When AsAuCs$_2$ (space group Cmcm, no. 63) (at 4 GPa) is calculated with HSE, the calculated VBM–CBM gap is 1.23 eV.

When GeSi$_3$Ta$_8$ (space group P422, no. 89) is calculated with HSE, the calculated VBM–CBM gap is 0.00 eV.

When SiZn$_2$ (space group Fm$\bar{3}$m, no. 225) (+1% biaxial strain in the (001) plane) is calculated with HSE, the calculated VBM–CBM gap is 0.00 eV.

When Cu$_2$In$_2$TiZn$_2$Zr (space group P$\bar{4}$m2, no. 115) is calculated with HSE, the calculated VBM–CBM gap is 0.00 eV.

We ran HSE on CaPb2I6 (space group C2/m) and found that its calculated VBM–CBM gap is 3.30 eV.

We ran HSE on BBa$_2$BrN$_2$ (space group R$\bar{3}$m, no. 166) (on the lattice of Ba2BN2Cl) and found that its calculated VBM–CBM gap is 3.24 eV.

When Al$_2$GaP$_3$ (space group I$\bar{4}$m2, no. 119) (+2.4% uniaxial strain along [001]) is calculated with HSE, the calculated VBM–CBM gap is 2.20 eV.

We ran HSE on Ga$_2$MgTe$_4$ (space group I$\bar{4}$, no. 82) and found that its calculated VBM–CBM gap is 2.27 eV.

When Mg3NSb (space group Pm-3m) (at 10 GPa) is calculated with LDA, the calculated VBM–CBM gap is 0.89 eV. In the lab, Mg3NSb (Pm-3m) shows a smallest direct gap of 1.3 eV (film, 295 K, optical absorption onset).

When MgZr3 (space group Pmmn) is calculated with r²SCAN, the calculated VBM–CBM gap is 0.00 eV.

We ran r²SCAN+D3(BJ) on AsCsKNa (space group P$\bar{3}$m1, no. 164) (on the lattice of CsKNaP) and found that its calculated VBM–CBM gap is 0.50 eV.

When zinc orthovanadate (space group P$\bar{1}$, no. 2) is calculated with optB86b-vdW, the calculated VBM–CBM gap is 2.55 eV. When Zn3V2O8 (Cmce) is measured, the band gap is 2.96 eV (powder, UV-vis absorption edge with integrating sphere).

We ran GGA-PBEsol on BaO$_4$PtRb$_2$ (space group I$\bar{4}$m2, no. 119) and found that its calculated VBM–CBM gap is 0.00 eV.

We ran GGA-PBEsol on Ag4CuGaAs (space group P4/mmm) (keeping the Pd4CuGaAs lattice) and found that its calculated VBM–CBM gap is 0.00 eV.

When GaRh$_6$Sn$_4$Zn (space group P6/mmm, no. 191) is calculated with rMS-RPBEl, the calculated VBM–CBM gap is 0.00 eV.

We ran mBEEF on La2PtCu (space group Amm2) (-2.4% biaxial strain in the (100) plane) and found that its calculated VBM–CBM gap is 0.00 eV.

We ran HSE on AlBP$_2$ (space group P$\bar{4}$m2, no. 115) (-1.5% uniaxial strain along [110]) and found that its calculated VBM–CBM gap is 1.23 eV.

We ran DD-RSH-CAM on SrTiO3 (space group R-3c) and found that its calculated VBM–CBM gap is 4.44 eV. In the lab, SrTiO3 (perovskite) shows a band gap of 3.2 eV (n-type anode, band-gap light photon energy).

When ErFe2Si2 (space group I4/mmm) (+2% biaxial strain in the (001) plane, other dimensions held) is calculated with HSE, the calculated VBM–CBM gap is 0.00 eV.

When V2MoCr (space group Cmmm) is calculated with vdW-DF2, the calculated VBM–CBM gap is 0.00 eV.

When NiAs-type niobium monosulfide (-1% uniaxial strain along [1-100]) is calculated with r²SCAN, the calculated VBM–CBM gap is 0.00 eV.

When CCl2F2 (space group Fdd2) (at 6 GPa) is calculated with HSE06+D3(BJ), the calculated VBM–CBM gap is 7.25 eV.

When La3AsS2 (space group Immm) is calculated with HSEsol, the calculated VBM–CBM gap is 0.00 eV.

We ran LC-ωPBE on Ag$_2$AlO$_4$Sc (space group P$\bar{3}$m1, no. 164) (1 + 1 superlattice) and found that its calculated VBM–CBM gap is 8.50 eV.